Simulation summary

[MS-B86bl] ScAlPAs in R3m: volume = 25.1 Å³/atom
[LAK] CsCl-type CoGa, +3% isotropic strain within the (111) plane: volume = 12.5 Å³/atom; vs experiment: unstrained CoGa (Pm-3m): volume 11.92 Å³/atom (diffraction)
[BLYP] WTiSi2C4 in P3m1: volume = 12.2 Å³/atom
[DFT (PBEsol)] RhCoP in F-43m: volume = 12.5 Å³/atom
[DFT-LDA] SrPtSn in P4/nmm: volume = 25.4 Å³/atom; vs experiment: SrPtSn (Pnma): volume 23.97 Å³/atom (diffraction)
[r²SCAN+D3(BJ)-ATM] Mg4SiGeO8 in I-4: volume = 11.5 Å³/atom
[MS2] ScSeH in P-6m2: volume = 13.8 Å³/atom
[SCAN+rVV10] molybdenum diselenide in P63mc: volume = 20.2 Å³/atom